Zn4Ir3 [R-3m] by PET-OMat-S (machine-learned potential) → compression modulus 158 GPa
TiLiCs2Cl6 [P-3m1] by DFT-PBEsol → calculated VBM–CBM gap 0.00 eV
C4H3RuO4P [Cc] by r2SCAN+D3(BJ) → V/N 14.2 Å3/atom
BiCuS2 [I-42d] by DFT-r2SCAN → V/N 24.2 Å3/atom; vs observed: BiCuS2 (Pnma): volume = 21.81 Å³/atom (diffraction)
Ga2In4Te3Se3 [P3m1], at 2 gigapascals by r2SCAN+D4 → V/N 29.1 Å3/atom
In2Mg3Ge3 [Immm] by DFT-r2SCAN → density of states N(E) averaged over approximately EF ± 0.2 eV 0.373 states/eV per atom
CdCr2C [Cm], ↑↑↓ spin order by DFT-PBEsol → lattice parameter a 4.966 Å, b-axis lattice constant 2.868 Å, c lattice constant 6.914 Å, mass density 7.935 g/cc, average nearest-neighbor distance 2.172 Å
AgK5O2Te [P4/mmm] by DFT-PBEsol → directionally averaged hole effective mass (harmonic mean) 1.797 m0, G_VRH 11.21 GPa, modulus of elasticity (Hill average) 29.09 GPa, C11 43.69 GPa, C12 8.74 GPa
Re3S4Te2 [P3m1] by DFT (LDA) → density of states N(E) averaged over approximately EF ± 0.2 eV 0.789 states/eV per atom
TaV2MoO6 [R3], +1.6% biaxial strain in the (0001) plane, other dimensions held by DFT (LDA) → density of states N(E) averaged over approximately EF ± 0.2 eV 0.626 states/eV per atom, spin polarization around the Fermi energy 73.37 %, maximum spin magnetic moment on a single atom 1.530 μB
Ba3Zn4Ge2 [C2/m] by DFT-r2SCAN → density of states N(E) averaged over approximately EF ± 0.2 eV 0.568 states/eV per atom
Zn4PdSc5 [P4/mmm] by DFT-r2SCAN → V/N 18.3 Å3/atom
Ga2CoFe5 [Pbam] by GAM (remark: doubtful: it includes the strain energy of another functional's geometry) → heat of formation -0.17 eV per atom
rock-salt NaF [Fm-3m], -1.6% biaxial strain in the (001) plane by SevenNet-l3i5 (machine-learned potential) → V/N 12.7 Å3/atom; vs observed: unstrained NaF (Fm-3m): volume = 12.44 Å³/atom (303 K, diffraction)
Sn2La2O7 [Fd-3m], uniaxial [001] strain of -2% by PET-OMAD-S (machine-learned potential) → strain energy Es 3.813 meV per atom, axial stress under uniaxial loading (tensile positive) -4.091 GPa
La2AsSe [Fmmm] by DFT-HSE06 → calculated VBM–CBM gap 0.00 eV